[PBE0@PBE] Cs2HgO2 [I4/mmm, #139], -1% biaxial strain in the (001) plane: theoretical Eg = 4.29 eV
[GW (G0W0 from PBEsol)] cubic perovskite BaTiO3: theoretical Eg = 3.11 eV; vs observed: band gap = 3.41 eV (thermal gap from high-temperature equilibrium conductivity (above 600 C), conductivity minimum vs PO2)
[optB86b-vdW] Zn2HfSiO6 [R3, #146]: theoretical Eg = 3.28 eV
[rev-vdW-DF2] SnMgS2 [P4mm, #99], at 2 GPa: theoretical Eg = 0.24 eV
[hybrid DFT (HSE06)] Ca2TiMnO6 [Fm-3m, #225], on the lattice of Sr2TiMnO6: theoretical Eg = 2.43 eV
[HSE06@PBE] In3GaTe2Se2 [P3m1, #156], -0.5% biaxial strain in the (0001) plane: theoretical Eg = 0.90 eV
[PW91] Pd [Fm-3m], -3% biaxial strain in the (001) plane: theoretical Eg = 0.00 eV; vs observed: unstrained Pd (Fm-3m): band gap = 0 eV (a metal, no gap)
[DFT (PBE)] rosiaite-type NiSb2O6 [P-31m]: theoretical Eg = 0.87 eV; vs observed: NiSb2O6 (tetragonal trirutile, P42/mnm): band gap = 3.2 eV (powder, nanostructure, UV-vis absorption)
[revPBE] AlB2-type ZrB2 [P6/mmm]: theoretical Eg = 0.00 eV
[B3LYP] MgGeSn2O6 [R3, #146]: theoretical Eg = 3.41 eV
[HSE06@PBE] PbCaZr2O6 [P4/mmm, #123]: theoretical Eg = 4.30 eV
[DFT (PBEsol)] AlGa3AsP3 [R3m]: theoretical Eg = 1.19 eV
[vdW-DF-cx] YAl3O6 [C2/m, #12]: theoretical Eg = 4.62 eV
[DFT (PBE)] PdTa2S3Se3, atomically thin sheet, +4.8% uniaxial strain in its plane, at right angles to a shortest lattice vector: theoretical Eg = 0.00 eV
[DFT (r2SCAN)] ReIrCu2N6 [R-3, #148], at 16 GPa: theoretical Eg = 0.00 eV
[DFT (PBE)] InGaN2 [P3m1], +4.5% shear strain between [11-20] and [1-100] (remark: doubtful: the gap is so narrow that the bands may be crossed or inverted): theoretical Eg = 0.04 eV; vs observed: In0.5Ga0.5N (alloy, wurtzite, P63mc): band gap = 1.75 eV (film, 295 K, optical absorption)
[hybrid DFT (HSE06)] CsFeTe2 [C2/c, #15]: theoretical Eg = 1.52 eV
[PBE0@PBE] Cs2Zn2Cl3Br3 [P-6m2, #187], +2.4% biaxial strain in the (10-10) plane: theoretical Eg = 5.36 eV
[DFT (PBEsol)] ordered Zr0.75Ti0.25O2 [I-42m, #121], +2% biaxial strain in the (110) plane: theoretical Eg = 3.36 eV
[DFT (LDA)] Mg5S2Se2Te [Imm2, #44]: theoretical Eg = 1.84 eV
[hybrid DFT (HSE06)] half-Heusler TaFeSb [F-43m, #216]: theoretical Eg = 1.60 eV; vs observed: band gap = 0.53 eV (room-temperature FTIR reflectance)
[DFT (PBE)] ZrMoTe4, atomically thin sheet (remark: doubtful: it relaxed to a cell whose proportions differ from the given one's by over 8%): theoretical Eg = 0.00 eV
[PBE+D3(BJ)] AlB7P8 [Imm2, #44]: theoretical Eg = 0.00 eV
[DFT (PBE)] Hf6AlC7 [R-3m, #166]: theoretical Eg = 0.00 eV